Calculated properties

ZnCd$_{2}$S$_{2}$Se in P1 by PET-OMAD-S (machine-learned potential) → formation energy -0.5 eV/atom
CaAl2P2 in R-3m by N12-SX → theoretical smallest direct gap 2.308 eV, hole mass (harmonic mean over directions) 0.242 m_e
Nb6Cu3Ag in Amm2, -2.25% biaxial strain in the (010) plane by PBEsol → lowest optical phonon at the zone centre (negative if imaginary) 50.76 cm⁻¹
YTlS$_{2}$ in C2/m by PBEsol → lattice constant a 6.860 Å, lattice constant b 3.962 Å, lattice constant c 7.717 Å, density 5.925 g/cm³, mean distance to the nearest neighbour 2.839 Å, mean distance from S to its 6 nearest neighbours 2.950 Å
AuBC$_{4}$N$_{4}$ in P-43m by PET-OMAD-S (machine-learned potential) → formation energy 0.5 eV/atom
CdZn$_{2}$S$_{2}$Se in C222, +0.5% equibiaxial strain in (001) by HSE06 → volume 21 Å³/atom
Be4Zn4S7Se in P3m1 by r2SCAN (remark: without LO-TO splitting) → highest zone-center phonon 621 cm-1
SnPbTi2O6 in I4mm by PET-OMAD-S+D3(BJ) (machine-learned potential) (remark: doubtful: it relaxed to a cell whose proportions differ from the given one's by over 8%) → mean lattice thermal conductivity at 300 K 2.960 W/(m K), lattice thermal conductivity across the c axis at 300 K 3.328 W/(m K), lattice thermal conductivity along the c axis at 300 K 2.223 W/(m K), mean lattice thermal conductivity at 300 K with a single isotope of each element 2.968 W/(m K)
Ta$_{3}$VNb$_{2}$Ru$_{2}$ in Fmmm by PBEsol → volume 16 Å³/atom
MgCu$_{2}$S$_{2}$ in P-3m1 by PBEsol+D3 → volume 15 Å³/atom
Rb2PdF3Br in Amm2 by GAM (remark: doubtful) → hole mass (harmonic mean over directions) 2.386 m_e
Cd2Be4S5Se in R3m by r2SCAN → electron effective mass 0.39 m_e
BaCdIn$_{3}$ in I-4m2 by r2SCAN → lowest optical phonon at the zone centre (negative if imaginary) 32.90 cm⁻¹
ZrWS2Te2 in P3m1, at 6 GPa by LDA → density of states within about 0.2 eV of the Fermi level 0.648 states/eV per atom
Hg3Zn2Te5 in Imm2 by r2SCAN → lowest optical phonon at the zone centre (negative if imaginary) 19.38 cm⁻¹, mean lattice thermal conductivity at 300 K 1.032 W/(m K), mean lattice thermal conductivity at 300 K with a single isotope of each element 1.036 W/(m K)
W$_{2}$VMo$_{3}$Cr$_{2}$ in I4mm by PBEsol → volume 14 Å³/atom
MgCdHgMnO$_{4}$ in Cm by r2SCAN (remark: not the ground state) → volume 14 Å³/atom
PbFCl-type lanthanum fluoride selenide in P4/nmm by r2SCAN+D3(BJ) (remark: without LO-TO splitting) → highest zone-center phonon 301 cm-1
Cs$_{3}$HF$_{2}$ in P-3m1 by rev-vdW-DF2 (remark: doubtful) → hole mass (harmonic mean over directions) 8.299 m_e
Ca3PBr3 in Pm-3m, -1.5% uniaxial strain along [001] by r2SCAN → density 3.254 g/cm³, mean distance to the nearest neighbour 2.896 Å, shortest distance from Ca to its first shell of neighbours 2.889 Å, longest distance from Ca to its first shell of neighbours 2.938 Å, mean transverse strain 0.189 %
Ti$_{3}$Pt$_{3}$Ge$_{2}$Pb in I-4m2 by r2SCAN → hole mass (harmonic mean over directions) 0.588 m_e
Hf2ZrN in Cmmm, +2.4% uniaxial strain along [010] by MACE-MPA-0 (machine-learned potential) (remark: without LO-TO splitting) → highest zone-center phonon 393 cm-1
IrRh$_{2}$Al$_{4}$ in Cmmm by rSCAN (remark: doubtful: it includes the strain energy of another functional's geometry) → formation energy -1.0 eV/atom
Co$_{4}$AlIn$_{2}$Ge in Pmmm, +1.5% equibiaxial strain in (001) by PBEsol → lowest optical phonon at the zone centre (negative if imaginary) 58.53 cm⁻¹
PbSnSSe in P2/m, +0.8% biaxial strain in the (010) plane by PBEsol → volume 26 Å³/atom
Ba$_{2}$SrLa$_{3}$Ca$_{6}$ in I4mm, +3% biaxial strain parallel to (110), zero out-of-plane strain by PBEsol (remark: without LO-TO splitting) → highest zone-center phonon 149 cm-1
zinc blende gallium nitride, +3% equibiaxial strain in (110) by Stillinger-Weber (force field) → energy relative to the unstrained cell 24.69 meV/atom, mean in-plane stress, positive in tension 11.22 GPa
ordered Ga$_{0.2}$Al$_{0.8}$N in I-4, at 2.5 GPa by r2SCAN+D3(BJ) → theoretical smallest direct gap 4.338 eV
ZrNiCuAl in P-6m2 by EAM (force field) (remark: without LO-TO splitting) → highest zone-center phonon 303 cm-1
LiSbSe$_{2}$ in R-3m by PBEsol on HSE06 bands with spin–orbit coupling → electron mobility at 300 K (mean over directions) 174.6 cm²/(V s), electron mobility at 300 K (in the basal plane) 223.8 cm²/(V s), electron mobility at 300 K (along c) 75.98 cm²/(V s), hole mobility at 300 K (mean over directions) 22.92 cm²/(V s), hole mobility at 300 K (in the basal plane) 19.92 cm²/(V s), hole mobility at 300 K (along c) 28.90 cm²/(V s)
CrZrWN3 in P3m1 by PET-OMat-S (machine-learned potential) → elastic constant C11 477.2 GPa, elastic constant C12 132.0 GPa, elastic constant C13 114.6 GPa, elastic constant C33 537.0 GPa, elastic constant C44 -175.4 GPa
tetragonal barium peroxide, [100] axis strained uniaxially by -1% by r2SCAN → volume 17 Å³/atom [measured: unstrained BaO2 (I4/mmm): volume = 16.33 Å³/atom (diffraction)]